DFT results

NbVO5 [P4/nmm], at 6 GPa / HSE06 / atomic volume: 13 A^3/atom
VWCr2 [Fm-3m, cubic] / PET-OMAD-S (machine-learned potential) / atomic volume: 13 A^3/atom
LaFClI [R3m], -1.5% biaxial strain in the (0001) plane / HSE06+D3 / atomic volume: 28 A^3/atom
L10 FePt, +3% uniaxial deformation along [100] / AM05 / atomic volume: 14 A^3/atom; vs experiment: unstrained FePt (P4/mmm): volume = 13.70 Å³/atom (diffraction)